In experiments on Dy2Sn2O7 (Fd-3m), the formation enthalpy is -3072 kJ/mol (drop solution calorimetry with the oxides' enthalpies). We ran r2SCAN meta-GGA on pyrochlore dysprosium stannate and found that its E_f is -2.87 eV/atom.